Simulation summary

With r2SCAN, we obtain for the Mo_Hf defect in Sc4Hf3TaN8 (R-3m) (1 in 6) a lattice constant a of 6.320 Å, a unit-cell parameter c of 15.53 Å, a ⟨d⟩ from the doped site to its 6 NNs of 2.270 Å and a lattice volume change on a per-atom basis of -0.942 %. With HSEsol, we obtain for CoPtNi2 (P4mm) a magnetic moment per atom of 1.00 μ_B/atom. Calculations on the (100) surface of Fe7Ir (I4/mmm) (6.0 Å film) with HSE06 (remark: doubtful) yield a spin polarization around the Fermi energy of -54.10 %. Calculations on the (11-20) face of KIrF6 (R-3m) (3.8 Å film) with HSE06 yield an ionization energy of 8.24 eV. Calculations on the Au_Pt defect (site 1 of 4) in Pt2Ag (P3) (1 in 24) with r2SCAN yield a lattice constant a of 5.599 Å, a unit-cell parameter c of 7.000 Å, a ⟨d⟩ from the doped site to its 12 NNs of 2.822 Å and a lattice volume change on a per-atom basis of 0.358 %. With LDA (VWN), we obtain for the (100) face of AgIBr2 (C2/m) (14.7 Å film) a calculated E_g^dir of 0.297 eV. With HSE06, we obtain for the (100) face of YSc2N3 (P4/nmm) (9.8 Å film) a calculated VBM–CBM gap of 1.37 eV. With PET-OMAD-S (machine-learned potential), we obtain for the Cd_Zn defect in Ir3Zn (I4/mmm) (1 in 8) a substitution energy of 1.31 eV. Calculations on the neutral V_Si defect (site 4 of 8) in SnGe5Si8 (Cm) (42-atom cell) with r2SCAN (remark: doubtful: the moment doesn't fit the electron count, so bands are partly filled on this k-mesh) yield a calculated HOMO-LUMO energy gap ΔE_HL of 0.000 eV. As measured, undoped SiO2 (amorphous, fused silica) has a band gap of 8.9 eV. Calculations on the Se_O defect (site 1 of 2) in SiO2 (Ibam) (4.17% Se) with HISS yield a calculated widest DOS gap near the Fermi level E_F of 6.207 eV and a calculated HOMO-LUMO energy gap ΔE_HL of 6.207 eV. With PET-OMat-S+D3(BJ) (machine-learned potential), we obtain for AgIn2AsTe2 (I-4m2) a compression modulus of 46 GPa. Calculations on a film with its surfaces parallel to the (100) planes of SrFeCoSi2 (about 12 Å thick, with Ca for the outermost Sr) with r2SCAN (remark: doubtful) yield an electron work function of 4.32 eV. With r2SCAN, we obtain for β-U2N3 a DOS near E_F (about ±0.2 eV) of 0.491 states/eV per atom, a spin polarization around the Fermi energy of 100 % and a largest single-site spin moment (m_max) of 1.252 Bohr magnetons. With SOGGA, we obtain for Sb substituting for S (next to 1 Cu and 1 S) in CsCuS4 (P212121) (1 in 32) a net μ_spin per cell of 1.001 Bohr magnetons and a largest single-site spin moment (m_max) of 0.230 Bohr magnetons. In experiments on ZrS2 (P-3m1), the ionisation energy is 6.9 eV (single crystal, (001) face, photoemission threshold). With r2SCAN+D3(BJ), we obtain for a two-dimensional crystal of ZrS2 (R-3m) (1 layer) an ionization energy of 6.79 eV. With r2SCAN, we obtain for the Gd_Ti defect in ramsdellite TiO2 (1 in 8) a substitution energy of 2.73 eV. With r2SCAN, we obtain for Sc2TaC2 (C2/c) a Debye temperature Θ_D from the average sound velocity of 553.1 K. With r2SCAN, we obtain for the (110) surface of Rh4CoGa5 (P4/mmm) (4.2 Å film) a magnetic moment per atom of 0.15 μ_B/atom. With r2SCAN+rVV10, we obtain for the Lu_Mn defect in CrB-type MnB (8.33% Lu) a DOS near E_F (about ±0.4 eV) of 0.380 states/eV per atom, a spin polarization around the Fermi energy of 2.86 %, a net μ_spin per cell of 22.92 Bohr magnetons and a largest single-site spin moment (m_max) of 2.315 Bohr magnetons. Calculations on the neutral Ga_Y defect (14-fold site) in Y4Ag2InGa (R-3m) (32-atom cell) with r2SCAN+SOC yield a DOS near E_F (about ±0.4 eV) of 0.600 states/eV per atom. With r2SCAN, we obtain for Cr2Rh3Pt4 (C2/m) (remark: not the ground state; doubtful) a cell volume per atom of 14.4 Å^3/atom. Calculations on Ba5Ga (P4/mmm) with PBEsol yield a cell volume per atom of 49.1 Å^3/atom. With WC, we obtain for the (100) surface of MgScHf (P4/nmm) (9.5 Å film) (remark: doubtful: it includes the strain energy of another functional's geometry) a γ_surf of 1.56 J/m^2. Calculations on the Ga_Zn defect in SrZn2O3 (Immm) (1 in 18) with HSE06 yield a calculated widest DOS gap near the Fermi level E_F of 2.771 eV and a calculated HOMO-LUMO energy gap ΔE_HL of 0.000 eV.